Benchmark for pyrite RuS2

Volume: measured: 14.72 Å³/atom (diffraction) | calculated: HSE06+D3 14.19 Å³/atom
Density: measured: 6.23 g/cm³ (laurite, calculated from X-ray cell); 6.248 g/cm³ (pyrite, 298 K, X-ray diffraction); 6.14 g/cm³ (C2 type) | calculated: HSE06+D3 6.44 g/cm³
Direct gap: measured: 1.85 eV (smallest direct gap) | calculated: HSE06+D3 2.37 eV; QSGW with the vertex 2.14 eV